Computed values

ordered SnS<sub>1.25</sub>Se<sub>0.75</sub>, freestanding sheet; DFT-HSE06 (remark: doubtful); electron affinity 4.95 eV
orthorhombic CoCu in Cmmm, no. 65, at 6 GPa; DFT-PBEsol; DOS near E<sub>F</sub> (about ±0.2 eV) 0.995 states/eV per atom; mean Fermi speed 3.313 10⁵ m/s; spin polarisation of the electronic states near the Fermi level -65.81 %; largest local spin magnetic moment μ<sub>spin</sub> 1.602 μB
WO3 in P-421m, -2% biaxial strain in the (001) plane; PET-OMat-S (machine-learned potential); cell volume per atom 14.0 Å3/atom; vs expt.: unstrained WO3 (P21/c): volume = 13.24 Å³/atom (diffraction)
trigonal Al<sub>2</sub>InN<sub>3</sub> in P-3m1, no. 164; DFT (LDA); average electron effective mass 0.36 mₑ
cubic spinel germanium(IV) nitride; DFT-PBE (remark: without LO-TO splitting); ω<sub>max</sub>(Γ) 795 1/cm; vs expt.: highest zone-centre phonon = 854 cm⁻¹ (polycrystal, Raman)
trigonal AlB<sub>3</sub>N<sub>2</sub>P<sub>2</sub> in P3m1, no. 156, -1.2% biaxial strain in the (0001) plane; r2SCAN+D3(BJ) (remark: doubtful); E<sub>strained</sub> − E<sub>unstrained</sub> 6.468 meV per atom
In6WO12 in R-3, +0.75% biaxial strain in the (0001) plane; MACE-MPA-0 (machine-learned potential); cell volume per atom 13.0 Å3/atom; vs expt.: unstrained In6WO12 (R-3): volume = 12.19 Å³/atom (diffraction)
orthorhombic Pt<sub>3</sub>Cd<sub>3</sub>Ga<sub>2</sub> in Pmm2, no. 25, +1.6% uniaxial strain along [001]; PET-OMat-S (machine-learned potential); cell volume per atom 18.8 Å3/atom
orthorhombic B<sub>6</sub>N<sub>5</sub>As in Amm2, no. 38; r2SCAN+D3(BJ); mass per unit volume 2.866 g/cm³; nearest-neighbor distance averaged over all atoms 1.488 Å; unit-cell parameter a 6.646 Å; b lattice parameter 2.615 Å; unit-cell edge length c 13.99 Å; mean distance between the arsenic site and the 3 closest atoms 1.792 Å
cubic BaSrZr<sub>2</sub>O<sub>6</sub> in Fm-3m, no. 225; DFT-PBEsol; average electron effective mass 0.48 mₑ
rhombohedral Zn<sub>2</sub>HfSnO<sub>6</sub> in R3, no. 146; DFT (LDA) (remark: doubtful: it includes the strain energy of another functional's geometry); formation energy -2.39 eV/atom
monoclinic GaAl<sub>2</sub>B<sub>3</sub>N<sub>6</sub> in Cm, no. 8, +3% uniaxial strain along [100]; HSE06@PBE; calculated electronic band gap 5.30 eV
monoclinic Ga<sub>5</sub>P<sub>2</sub>As<sub>2</sub>Sb in Cm, no. 8, -1.5% biaxial strain in the (001) plane; DFT-PBEsol; E<sub>strained</sub> − E<sub>unstrained</sub> 4.623 meV per atom; ⟨σ<sub>∥</sub>⟩ (tension positive) -2.101 GPa
trigonal GeC (germanium carbide) in P3m1, no. 156, -4.5% biaxial strain in the (0001) plane; MACE-MPA-0 (machine-learned potential); frequency of the lowest Γ-point optical mode (negative values denote imaginary frequencies) 90.02 1/cm
tetragonal BaSrTi<sub>2</sub>O<sub>6</sub> (BST50) in P4/mmm, no. 123, on the lattice of BaSrZr2O6; DFT-PBEsol (remark: doubtful); orientationally averaged effective hole mass (harmonic average) 1.259 mₑ
monoclinic ordered Cd<sub>0.25</sub>Zn<sub>0.75</sub>F<sub>2</sub> in C2/m, no. 12; PET-MAD-S 1.6 (machine-learned potential); incompressibility 94 GPa